Simulation summary

- RbNbB2O6 (Pmn21): hybrid DFT (HSE06) computed smallest direct gap 5.08 eV
- 675 °C-annealed MoS2 with a WS2 content of 5% and tantalum doping of 10^16.8 cm⁻³ (growth conditions: 800 °C, anion share 0.85, 10^−4 bar hydrogen): our DFT code (r2SCAN) (remark: hydrogen from H2 or its compound with the anion, whichever gives it the lower chemical potential; an upper limit) base-10 logarithm of the compensating charge per cubic centimeter 12
- F6HfZn (R-3): hybrid DFT (HSE06) computed VBM–CBM gap 8.73 eV
- Ni2Th (I4/mmm): DFT (PBE) ΔHf -0.46 eV atom⁻¹
- Na2CdS2 (Ibam): DFT (r2SCAN) ΔHf -1.07 eV atom⁻¹
- DyFe2Si2 (I4/mmm), H_{i}: DFT (r2SCAN) (remark: 4f moments left out) binding energy of a single interstitial H atom -0.45 eV, volume change on inserting one H atom 1.9 Å^3, net cell magnetic moment change ΔM for one added H atom -0.03 μ_B
- (110)-oriented InMg2 surface (Cmcm): DFT (r2SCAN) vacuum work function 3.76 eV
- V-phase AlSc2Si2: DFT (r2SCAN) cell volume per atom 17.3 A^3/atom
- ⅔ I + ⅓ F on Si(111) at −2% strain: VASP (HSE06) ionization potential 5.50 eV
- (10-11)-oriented AuMg3 surface (P63/mmc): DFT (r2SCAN) surface energy per unit area 0.99 J m⁻²
- hexagonal lithium peroxide (P63/mmc): hybrid DFT (HSE06) computed smallest direct gap 4.44 eV [expt.: optical gap 3.0 eV (powder, 295 K, UV/Vis diffuse reflectance)]
- Ba2Ir (I4/mcm): DFT (PBE) volumetric mass density 7.46 g/cm^3, E_coh 3.71 eV atom⁻¹, electronic DOS g(EF) 0.60 per eV per atom
- Rb2BaZnF6 (P21): DFT (r2SCAN) cell volume per atom 18.1 A^3/atom
- Re2Pd2Ag (P-3m1): DFT (r2SCAN) cell volume per atom 15.2 A^3/atom
- (001)-oriented ordered Rb0.5Na0.5AlSi surface (P4/nmm): DFT (r2SCAN) surface energy per unit area 0.04 J m⁻²
- Sr2YNbO6 (strontium yttrium niobate) (P21/c): DFT (r2SCAN) net magnetic moment μ 0.00 μB per atom
- Na2O3Pb2 (I213): DFT (r2SCAN) volumetric mass density 6.97 g/cm^3, E_coh 3.69 eV atom⁻¹
- BaBeSe2 (C2/c): r2SCAN+rVV10 ΔHf -1.61 eV atom⁻¹
- defect chalcopyrite HgAl2Se4 (I-4): vdW-DF-cx cell volume per atom 25.4 A^3/atom [expt.: volume 24.99 Å³/atom (diffraction)]
- SbPO4 (antimony phosphate) (P21/m): r2SCAN+rVV10 hole self-trapping energy 0.50 eV, hole polaron level depth (ε_pol − E_VBM) 1.85 eV
- BLi3O5Si (Pna21): DFT (r2SCAN) net magnetic moment μ 0.00 μB per atom
- In2N4Ti5 (P-3m1): DFT (r2SCAN) cell volume per atom 12.4 A^3/atom
- (11-21)-oriented IrPt2Sn3Y3 surface (P-62m): PET-MAD E_ads(CH4, molecular) (MLIP energies and geometries) -0.32 eV, CH4 dissociation final-state energy EFS (adjacent fragments, ML potential energies and geometries) -0.29 eV
- 2.6-micrometer layer of the 2H polytype of Al2GaInN4 with 1 × 10¹⁶ dopant atoms/cm³: DFT (PBEsol) formation energy relative to the binaries 67.5 meV per atom
- Pt3Sn/Ru/Pt(111) at −2% strain, 100 °C: RPBE normalized first moment of the d-projected DOS -2.73 eV, lowest energy of exchange with the subsurface layer 0.78 eV, Ead of CO -0.675 eV
- HoPd2Si2 (I4/mmm): DFT (r2SCAN) ΔHf -0.97 eV atom⁻¹
- (010)-oriented NaO3Pa surface (Pnma): r2SCAN+rVV10 surface energy per unit area 1.23 J m⁻²
- AgTaTe3 (Cmcm): r2SCAN+rVV10 volumetric mass density 8.68 g/cm^3, E_coh 4.06 eV atom⁻¹, electronic DOS g(EF) 0.109 per eV per atom
- ordered BaZr0.5Ti0.5O3 (Fm-3m): DFT (r2SCAN) ΔHf -3.50 eV atom⁻¹
- CsRh2Se2 (I4/mmm), (103) surface: DFT (PBE) vacuum work function 3.52 eV
- Fe6Ga3Ge2Mn3 (P4mm): DFT (r2SCAN) net magnetic moment μ 0.00 μB per atom
- (011)-oriented alpha-PtTi surface: r2SCAN+rVV10 vacuum work function 4.45 eV